First-principles data

With HSE06@PBE, we obtain for InSbSTe2 in R3m a calculated smallest direct gap of 1.256 eV.

With HSE06@PBE, we obtain for BaNCSCl in P2_1/m a calculated smallest direct gap of 5.249 eV.

Calculations on a sheet of MoWS4 in Cm (number of layers: 2) with PBE+rVV10L yield a calculated smallest direct gap of 1.531 eV. As measured, bulk MoWS4 (alloy, P63/mmc) has a smallest direct gap of 1.92 eV (80 K, reflectance).

With PBE, we obtain for a (100) slab of orthorhombic magnesium silicon nitride (film thickness 10.6 Å) a calculated smallest direct gap of 2.237 eV. In experiments on MgSiN2 (Pna21), the smallest direct gap is 6.35 eV (film, optical transmittance).

Calculations on a (11-20) slab of AlSc3N4 in R-3m (film thickness 7.8 Å) with HSEsol (remark: doubtful: the step to a band edge, which was taken from another method's bands, may not hold here) yield a calculated smallest direct gap of 1.252 eV.

Calculations on a sheet of GaIn3Se3S in Cm (number of layers: 2) with PBE+D3(BJ) yield a calculated smallest direct gap of 1.225 eV.

With PBEsol+D3(BJ), we obtain for the (11-20) surface of SnSi2CGe2 in P3m1 (3.8 Å film) a calculated smallest direct gap of 0.828 eV.

With r2SCAN, we obtain for the (111) surface of K2Te in Fm-3m (14.3 Å film) a calculated smallest direct gap of 2.600 eV.

Calculations on a sheet of α-tin(II) selenide in Pnma (1L) with HSE06@PBE yield a calculated smallest direct gap of 1.456 eV. In experiments on bulk SnSe (orthorhombic layered Pmcn, Pnma), the smallest direct gap is 1.05 eV (300 K, polarised white-light reflection/transmission).

Calculations on a (100) slab of tetragonal hafnium dioxide (film thickness 8.9 Å) with HSE06@PBE yield a calculated smallest direct gap of 4.952 eV. As measured, bulk HfO2 (monoclinic, P21/c) has a smallest direct gap of 5.61 eV (powder, 300 K, diffuse reflectance).

With HSE06@PBE, we obtain for a (010) slab of monoclinic lanthanum orthoborate (film thickness 5.1 Å) a calculated smallest direct gap of 5.950 eV.

With PBEsol, we obtain for a (010) slab of Al2Ga2P3As in Cm (film thickness 5.9 Å) a calculated smallest direct gap of 0.420 eV.